Computed values

YVO₄ in No. 141
functional: r²SCAN+D3(BJ)
volume per atom: 13 Å³ per atom
experiment: volume = 13.28 Å³/atom (diffraction)

CsMgTlF₄ in No. 107
functional: vdW-DF-cx
heat of formation: -3.0 eV per atom

W₄NiGaC₂ in No. 187
functional: MACE-MPA-0 (machine-learned potential)
stiffness matrix element C44: 109.3 GPa
VRH Poisson's ratio: 0.353
longitudinal sound velocity vl (polycrystalline): 5.037 km/s
aggregate shear-wave velocity VS: 2.399 km/s
elastic Debye temperature θD: 345.0 K

ZrIr7 in Fm-3m
functional: rVV10
heat of formation: -0.3 eV per atom

C15 ZrCr₂
functional: r²SCAN
heat of formation: 0.2 eV per atom

CaMgPH in No. 129
functional: LDA+SOC
heat of formation: -0.9 eV per atom

Rh₂Cu₃Al₃ in No. 189
functional: GGA-PBEsol
remark: without LO-TO splitting
highest phonon wavenumber at q = 0 (without LO–TO splitting): 391 1/cm

Y₃InN in No. 221
functional: PET-OMat-S (machine-learned potential)
volume per atom: 22 Å³ per atom

TaMo4VC3 in P3m1
functional: GGA-PBEsol
bulk modulus B0: 274 GPa

ZnCd₄S₂Te₃ in No. 160
functional: PET-MAD-S 1.6 (machine-learned potential)
G_VRH: 16.31 GPa
VRH Young's modulus: 43.77 GPa
stiffness matrix element C11: 71.86 GPa
stiffness matrix element C12: 33.11 GPa
stiffness matrix element C13: 30.91 GPa
stiffness matrix element C33: 82.23 GPa

C₂GeSi₅ in No. 25
functional: GFN1-xTB (tight binding)
volume per atom: 16 Å³ per atom

InAlWO₆ in No. 163, (0001) in-plane biaxial strain of +3%
functional: GGA-PBEsol
volume per atom: 11 Å³ per atom

delafossite CuInO2 in R-3m, +1.5% uniaxial strain along [11-20]
functional: HSE
remark: without LO-TO splitting
highest phonon wavenumber at q = 0 (without LO–TO splitting): 673 1/cm
experiment: unstrained CuInO2 (3-layer polytype, R-3m): highest zone-centre phonon = 678 cm⁻¹ (powder, Raman)

inverse perovskite La₃SnN
functional: HSE12s
volume per atom: 27 Å³ per atom

Nb3Ta4Mo in P4/mmm
functional: r²SCAN
phonon-limited basal-plane resistivity at room temperature: 15.99 μΩ·cm
c-axis electron-phonon resistivity at room temperature: 23.28 μΩ·cm
λ: 1.035
mean free path of electrons at room temperature: 3.356 nm

ZrVRu₂ in No. 123
functional: GGA-PBEsol
stiffness matrix element C12: 177.9 GPa
stiffness matrix element C13: 158.6 GPa
stiffness matrix element C33: 349.0 GPa
stiffness matrix element C44: 77.93 GPa
largest local spin magnetic moment μ_spin: 0.576 Bohr magnetons
VRH Poisson's ratio: 0.331

CdHgZn₄S₆ in No. 156
functional: GGA-PBEsol
remark: without LO-TO splitting
highest phonon wavenumber at q = 0 (without LO–TO splitting): 335 1/cm

wurtzite MgTe, (0001) in-plane biaxial strain of -1.5%
functional: LAK
volume per atom: 34 Å³ per atom
experiment: unstrained MgTe (P63mc): volume = 33.00 Å³/atom (diffraction)

Zr4Ag3In in P4/mmm
functional: GGA-PBEsol
average DOS within approximately ±0.2 eV of the Fermi level: 0.921 states/eV per atom

Cr2Co in Fd-3m, -0.5% biaxial strain in the (111) plane
functional: GGA-PBEsol
volume per atom: 11 Å³ per atom

Pb₃Sn₂S₃Se₂ in No. 160
functional: GGA-PBEsol
bulk modulus B0: 58 GPa

OsBi2 in Pnnm
functional: GGA-PBEsol
lowest optical-branch frequency at the BZ center (negative for an imaginary mode): 64.37 1/cm

Sb₂AsP₉ in No. 1
functional: MS0
remark: doubtful: it includes the strain energy of another functional's geometry
heat of formation: 0.2 eV per atom

L21 HfCo₂Ga
functional: PET-OMat-S (machine-learned potential)
remark: without LO-TO splitting
highest phonon wavenumber at q = 0 (without LO–TO splitting): 208 1/cm